Calculated properties

[EAM (force field)] W-Mo compound W2Mo (No. 69), uniaxial strain ε = -1.5% along [100]: volume per atom = 15.7 Å³/atom
[GGA-PBEsol] GeSi2O6 (No. 21), (001)-plane biaxial strain: +3%: strain component in the direction normal to (001) = -3.870 %
[GGA-PBE] WSeTe, sheet (remark: doubtful): ionization potential = 4.58 eV
[GGA-PBE] ordered EuTe0.5Se0.5 (No. 166): density ρ = 6.756 g/cc, avg. NN distance r_NN = 3.119 Å, length of lattice vector a = 4.453 Å, c = 21.92 Å, average of the 6 shortest interatomic distances from the Te site = 3.228 Å
[rev-vdW-DF2] CdI2-type FeBr2, uniaxial strain ε = -2% along [11-20]: length of lattice vector a = 3.670 Å, c = 6.247 Å, density ρ = 4.979 g/cc, avg. NN distance r_NN = 2.589 Å, smallest first-neighbour distance of iron = 2.589 Å, maximum first-shell Fe–neighbour separation r_max = 2.610 Å; vs lab value: unstrained FeBr2 (C6, P-3m1): density = 4.636 g/cm³; unstrained FeBr2 (P-3m1): a = 3.78 Å
[GGA-PBEsol] ordered Al0.5Ga0.5As (No. 216): ΔE relative to the P-4m2 configuration = -1.000 meV/atom
[rigid-ion Morse (force field)] TiSiO4 (No. 3), uniaxial strain ε = +1.5% along [010]: E(ε) − E(0) = 0.440 meV/atom, stress along the uniaxial loading direction (positive for tension) = 0.592 GPa
[WC] Al4TeSe2S, 2D sheet: hole eff. mass (directional harmonic avg.) = 0.249 m0
[SevenNet-0 (machine-learned potential)] Mn-Ir compound Mn3Ir (No. 194): volume per atom = 11.8 Å³/atom
[rev-vdW-DF2] CuBiSeCl2 (No. 63): E_form = -0.67 eV atom⁻¹
[LAK] Mg-Cu compound MgCu3 (No. 65), with the lattice vectors of MgAg3: calculated energy gap = 0.00 eV
[GGA-PBEsol] Pb3CdSeTe3 (Pmmm): length of lattice vector a = 4.413 Å, cell parameter along the b axis = 6.305 Å, c = 8.784 Å, density ρ = 8.124 g/cc, avg. NN distance r_NN = 3.058 Å, smallest first-neighbour distance of lead = 3.048 Å
[MACE-MPA-0+D3(BJ) (machine-learned potential)] WMo2S6 (Cm), +1.5% uniaxial strain along [010]: volume per atom = 17.8 Å³/atom
[rSCAN] zirconium molybdenum phosphide ZrMoP (No. 189), (0001)-plane biaxial strain: +1.6%: electronic density of states at the Fermi level N(E_F) = 0.384 states/eV per atom
[SCAN] MnBiSbTe4, 2D sheet: magnetization M = 0.71 μB per atom
[GFN1-xTB (tight binding)] ordered Si2.5Ge0.5N4 (No. 6), (001)-plane biaxial strain: +1.5%: average electron effective mass = 0.96 m0